Simulation summary

MgAgAs-type TiPtGe by PBEsol -> ρ_calc 10.11 g/cm3, mean nearest-neighbor separation 2.563 Å, a-axis lattice constant 5.918 Å, mean distance d_avg of the 4 nearest atoms from the Ti site 2.563 Å; vs experiment: a = 5.935 Å (powder, diffraction)
Ga4AlSbAs4 [R3m] by PBEsol -> ρ_calc 5.051 g/cm3, mean nearest-neighbor separation 2.469 Å, a-axis lattice constant 4.074 Å, lattice parameter c 49.91 Å, mean distance d_avg of the 4 nearest atoms from the Sb site 2.581 Å